Computed values

orthorhombic Ta$_{3}$Ga$_{2}$B$_{2}$ in Immm by hybrid DFT (HSE06) -> formation energy -0.28 eV per atom
monoclinic TiVC in Cm by DFT (r2SCAN) (remark: doubtful) -> electron-phonon coupling constant λ 0.788, electrons' mean free path at 300 K 1.394 nm
monoclinic MgZn$_{3}$S$_{2}$Se$_{2}$ in C2 by DFT (r2SCAN) -> mean distance from Mg to its 4 nearest neighbours 2.495 Å, mean distance from Zn to its 4 nearest neighbours 2.401 Å
tetragonal Ta$_{2}$Ti$_{2}$GeSi in P4mm, +1.5% shear strain between [110] and [001] by hybrid DFT (HSE06) -> theoretical band gap 0.00 eV
BaZn3Ga in I4mm by HISS+SOC -> density of states within about 0.2 eV of the Fermi level 0.431 states/eV per atom
orthorhombic ScAlGe in Cmcm by WC -> formation energy -0.64 eV per atom
tetragonal LiBeAs in P4/nmm, -1.5% biaxial strain in the (100) plane by DFT (PBEsol) -> volume 13.8 Å³ per atom; vs expt.: unstrained LiBeAs (P4/nmm): volume = 14.57 Å³/atom (diffraction)
rhombohedral InScAl$_{3}$N$_{5}$ in R3m, +1.2% uniaxial strain along [0001] by DFT (r2SCAN) -> volume 12.3 Å³ per atom
tetragonal CuO in P4$_{2}$/mmc, -1.2% uniaxial strain along [001] by DFT (r2SCAN) -> resistivity from phonons at 300 K (in the basal plane) 48.17 μΩ cm, resistivity from phonons at 300 K (along c) 25.23 μΩ cm, electron-phonon coupling constant λ 0.488, electrons' mean free path at 300 K 3.410 nm
trigonal LaYCu$_{2}$Ge$_{2}$ in P$\bar{3}$m1 by DFT (PBEsol) -> bulk modulus 92 GPa
hexagonal YInS$_{2}$ in P6$_{3}$/mmc by DFT (PBEsol) -> bulk modulus 48 GPa
BaMg3La2 in P4/mmm, -4.5% uniaxial strain along [110] by HISS -> density of states within about 0.2 eV of the Fermi level 0.811 states/eV per atom, energy relative to the unstrained cell 10.36 meV/atom, uniaxial stress, positive in tension -1.909 GPa
tetragonal YAsTe in P4/nmm, at 3 GPa by DFT (r2SCAN) -> density of states within about 0.2 eV of the Fermi level 0.327 states/eV per atom
hexagonal Rh$_{3}$In in P6$_{3}$/mmc by DFT (PBEsol) -> resistivity from phonons at 300 K (in the basal plane) 17.33 μΩ cm, resistivity from phonons at 300 K (along c) 17.54 μΩ cm, electron-phonon coupling constant λ 0.226, electrons' mean free path at 300 K 8.406 nm
B7N5P2 in I-4m2 by PET-OMat-S+D3(BJ) (machine-learned potential) -> bulk modulus 273 GPa
rhombohedral LiNi$_{2}$IO$_{6}$ in R3 by hybrid DFT (HSE06) -> theoretical band gap 3.76 eV
orthorhombic Hf$_{2}$O in Pnnm by DFT (r2SCAN) -> density 13.55 g/cm³, mean distance to the nearest neighbour 2.261 Å, lattice constant a 5.073 Å, lattice constant b 5.704 Å, lattice constant c 3.159 Å, mean distance from the Hf site to its 3 nearest neighbours 2.268 Å
TiZnCu2S2Se2 in Fmm2, no. 42 by PET-OMat-S+D3(BJ) (machine-learned potential) (remark: without LO-TO splitting) -> highest zone-center phonon 405 cm⁻¹
tetragonal YCuNiP$_{2}$ in I$\bar{4}$m2 by HSE12s+SOC -> density of states within about 0.2 eV of the Fermi level 0.204 states/eV per atom
Ta3TiC2Sn2 in P3m1 by DFT (PBEsol) -> bulk modulus 136 GPa
CaMgS2 in R-3m by DFT (r2SCAN) -> elastic constant C33 132.2 GPa, elastic constant C44 47.83 GPa, Poisson's ratio (Hill average) 0.233, longitudinal speed of sound in a polycrystal 7.038 km/s, transverse speed of sound in a polycrystal 4.152 km/s, elastic Debye temperature 502.5 K
rhombohedral Pb$_{3}$Si$_{4}$ in R$\bar{3}$m by PET-MAD-S 1.6 (machine-learned potential) -> volume 28.8 Å³ per atom
MgSc3Pt2 in P4/mmm by DFT (PBEsol) -> lowest optical phonon at the zone centre (negative if imaginary) 66.82 cm⁻¹
CuGaAl in P4/nmm by DFT (r2SCAN) -> density 5.644 g/cm³, mean distance to the nearest neighbour 2.481 Å, lattice constant a 4.093 Å, lattice constant c 5.630 Å, shortest distance from Cu to another atom 2.475 Å
orthorhombic NbRh$_{5}$ in Cmmm, +1.2% biaxial strain in the (001) plane by DFT (PBEsol) (remark: without LO-TO splitting) -> highest zone-center phonon 244 cm⁻¹
Ni2AuSn in Fm-3m by BEEF-vdW -> formation energy -0.10 eV per atom
In3GaAlN5 in R3m, -1.5% biaxial strain in the (10-10) plane by DFT (r2SCAN) -> volume 13.4 Å³ per atom
hexagonal BaZnOPo in P6$_{3}$mc by DFT (PBEsol) -> elastic Debye temperature 196.8 K
tetragonal NbNiGe in P4/nmm by LAK -> density of states within about 0.2 eV of the Fermi level 0.837 states/eV per atom
rhombohedral B$_{2}$PBi in R3m by PET-OMAD-S (machine-learned potential) -> elastic constant C44 57.49 GPa, Poisson's ratio (Hill average) 0.262, longitudinal speed of sound in a polycrystal 5.400 km/s, transverse speed of sound in a polycrystal 3.066 km/s, elastic Debye temperature 406.7 K
tetragonal AgAlSnS$_{4}$ in I$\bar{4}$ by BEEF-vdW -> formation energy -0.66 eV per atom
InGaAl3N5 (indium gallium aluminum nitride) in Imm2 by DFT (PBEsol) -> lowest optical phonon at the zone centre (negative if imaginary) 105.8 cm⁻¹, mean electronic relative permittivity 5.496, long-wavelength refractive index (mean over directions) 2.344